| formula | symmetry | system | functional | remark | result | measured |
|---|---|---|---|---|---|---|
| Bi2Te2Se | R-3m | -3% (0001) biaxial strain | PBE+D3(BJ) | - | cell volume per atom 30.8 Å³/atom | - |
| molybdenum zirconium nitride MoZr2N3 | P-3m1 | - | r²SCAN | - | near-Fermi-level density of states (DOS, window half-width ≈ 0.2 eV) 0.504 states/eV per atom | - |
| yttrium scandium nitride YSc2N3 | C2/m | C2/m ordered phase, 50% dissimilar pairs | PET-OMAD-S+D3(BJ) (machine-learned potential) | - | G_VRH 149.1 GPa; isotropic Young's modulus in the Voigt–Reuss–Hill (VRH) scheme 356.0 GPa | - |
| yttrium gallium aluminum nitride YGaAlN3 | P3m1 | - | LDA | doubtful: it includes the strain energy of another functional's geometry | formation energy from the elements -1.42 eV per atom | - |
| Na2PO8Cl | P3 | uniaxial strain ∥ [0001]: -1.5% | PBEsol | - | a 5.961 angstrom; lattice parameter c 10.14 angstrom; density 1.279 g/cc; mean nearest-neighbour distance 1.615 angstrom; minimum distance from Cl to its nearest neighbors 1.454 angstrom; longest Cl bond length in the first coordination shell 1.454 angstrom | - |
| KAlMo2O8 | P-3m1 | +2.4% biaxial strain in the (0001) plane | rSCAN | - | computed lowest direct band-gap energy E_dir 4.239 eV | - |
| cobalt gallium aluminum oxide CoGaAl2O6 | R3 | - | r²SCAN | - | largest atomic spin magnetic moment 0.000 μB | - |
| MnFePtNi intermetallic | P4mm | - | PET-OMat-S (machine-learned potential) | - | compression modulus 178 GPa | - |
| thortveitite-type In2Ge2O7 | C2/m | +1% strain along [001], no Poisson relaxation | PBEsol | - | mean nearest-neighbour distance 1.827 angstrom; minimum distance from In to its nearest neighbors 2.129 angstrom; longest In bond length in the first coordination shell 2.221 angstrom | - |
| HfNi6Ge3Si3 | P-6m2 | - | PBEsol | - | cell volume per atom 12.5 Å³/atom | - |
| Li8SnO6 | R-3 | at 9 GPa | HSE06@PBE | - | computed lowest direct band-gap energy E_dir 6.425 eV | - |
| SnSi6Ge7 | R3 | - | PBE0@PBE | - | computed bandgap 1.73 eV | - |
| Ag | R-3m | - | MS2 | - | computed bandgap 0.00 eV | Ag (Fm-3m): band gap 0 eV (a metal, no gap) |
| In2Ga2Se3Te | - | two-dimensional (2D) nanosheet, biaxially strained in plane by +0.75% | PBEsol | doubtful | valence band maximum below the vacuum level 5.34 eV | - |
| scandium aluminum niobium oxide ScAlNb2O8 | C222 | +2.4% (010) biaxial strain | GLLB-SC | - | computed lowest direct band-gap energy E_dir 3.995 eV | - |
| Cd4SSeTe2 | Pm | +1.5% (001) biaxial strain | Stillinger-Weber (force field) | - | cell volume per atom 30.5 Å³/atom | - |
| wurtzite GaP | P63mc | - | HSE06 | - | computed bandgap 2.22 eV | GaP (P63mc): band gap 2.19 eV (nanostructure, film, 10 K, photoluminescence excitation) |
| barium boride BaB6 | Pm-3m | - | AM05 | - | longitudinal wave velocity of the polycrystalline aggregate 8.634 km s⁻¹; polycrystalline shear wave velocity 5.513 km s⁻¹; elastic-constant Debye temperature TD 812.9 K | Debye temperature 824 K |
| W2IrPt intermetallic | Pmm2 | -0.75% (100) biaxial strain | r²SCAN | - | longest Pt bond length in the first coordination shell 2.807 angstrom; ε⊥ (normal to the (100) plane) 0.511 % | - |
| Zr3V2S2Se8 | P3m1 | - | PBE+D3(BJ) | - | cell volume per atom 21.5 Å³/atom | - |
| lanthanum niobium oxide LaNbO4 | P-4m2 | - | SCAN | - | cell volume per atom 12.5 Å³/atom | LaNbO4 (C2/c): volume 13.95 Å³/atom (diffraction) |
| PbSbAsO6 | P312 | - | HSE06@PBE | - | computed bandgap 3.10 eV | - |
| Li2S | Fm-3m | on the lattice of Li2Se | PET-OMAD-S+D3(BJ) (machine-learned potential) | - | compression modulus 26 GPa | unstrained Li2S (Fm-3m): bulk modulus 52 GPa |
| PbZn2I6 | R3m | - | LDA | - | conduction-band effective mass 0.34 m_e | - |